With r2SCAN+rVV10, we obtain for In2ZnSe4 (I-4) (at 600 K) a lattice thermal conductivity of 2.3 W/mK, a lattice thermal conductivity κl in the absence of isotopic disorder of 2.3 W/mK, a phonon thermal conductivity κph in grains of size 100 nm of 1.6 W/mK, a lattice thermal diffusivity αL of 1.5 mm²/s, a ρc_v of 1.53 MJ/(m³ K) and a heat-capacity-weighted anharmonic linewidth-to-frequency ratio in percent of 2.3.
Calculations on Au2HgF8 (P4/mcc) (at 300 K) with r²SCAN yield a lattice thermal conductivity of 1.0 W/mK, a lattice thermal conductivity κl in the absence of isotopic disorder of 1.0 W/mK, a phonon thermal conductivity κph in grains of size 100 nm of 0.91 W/mK, a lattice thermal diffusivity αL of 0.47 mm²/s, a ρc_v of 2.21 MJ/(m³ K) and a heat-capacity-weighted anharmonic linewidth-to-frequency ratio in percent of 6.4.
With r²SCAN, we obtain for GaZnON (Pca2_1) (at 600 K) a lattice thermal conductivity of 18 W/mK, a lattice thermal conductivity κl in the absence of isotopic disorder of 18 W/mK, a phonon thermal conductivity κph in grains of size 100 nm of 9.1 W/mK, a lattice thermal diffusivity αL of 5.5 mm²/s, a ρc_v of 3.29 MJ/(m³ K) and a heat-capacity-weighted anharmonic linewidth-to-frequency ratio in percent of 1.8.
Calculations on CuPdO2 (Pmna) (at 300 K) with r²SCAN yield a lattice thermal conductivity κL in the a direction of 58 W/mK, a κ_lat (b axis) of 58 W/mK and a lattice thermal conductivity along the c axis of 63 W/mK.
With r2SCAN+rVV10, we obtain for Cs3Ac3ThSe8 (R-3m) (at 600 K) a lattice thermal conductivity of 0.65 W/mK, a lattice thermal conductivity κl in the absence of isotopic disorder of 0.65 W/mK, a phonon thermal conductivity κph in grains of size 100 nm of 0.55 W/mK, a lattice thermal diffusivity αL of 0.63 mm²/s, a ρc_v of 1.03 MJ/(m³ K) and a heat-capacity-weighted anharmonic linewidth-to-frequency ratio in percent of 4.3.
Experiment gives W2YKO8 (C2/c) a thermal conductivity of 3.3 W/(m K) (295 K). With r²SCAN, we obtain for monoclinic W2YKO8 (at 300 K) a lattice thermal conductivity κL in the a direction of 2.3 W/mK, a κ_lat (b axis) of 2.1 W/mK and a lattice thermal conductivity along the c axis of 3.2 W/mK.
With r2SCAN+U, we obtain for SnFeF6 (P-1) (at 300 K) a lattice thermal conductivity of 4.0 W/mK, a lattice thermal conductivity κl in the absence of isotopic disorder of 4.0 W/mK, a phonon thermal conductivity κph in grains of size 100 nm of 3.4 W/mK, a lattice thermal diffusivity αL of 1.6 mm²/s, a ρc_v of 2.54 MJ/(m³ K) and a heat-capacity-weighted anharmonic linewidth-to-frequency ratio in percent of 3.9.
With r2SCAN+rVV10, we obtain for CdPtCl6 (P-31c) (at 300 K) a lattice thermal conductivity κL in the a direction of 1.8 W/mK, a κ_lat (b axis) of 1.8 W/mK and a lattice thermal conductivity along the c axis of 0.63 W/mK.